- ZnCl₂ [R3̄m]: vdW-DF-C09 volume 20.5 Å³ per atom [observed: ZnCl2 (P21/c): volume 25.33 Å³/atom (diffraction)]
- PtCoOSe [R3m]: DFT (PBE) volume 14.2 Å³ per atom
- BaTaO₃ [Pm3̄m], -1% biaxial strain in the (111) plane: MACE-MPA-0 (machine-learned potential) volume 14.0 Å³ per atom
- FeSi-type OsSi: PBE+SOC volume 13.8 Å³ per atom [observed: volume 13.22 Å³/atom (diffraction)]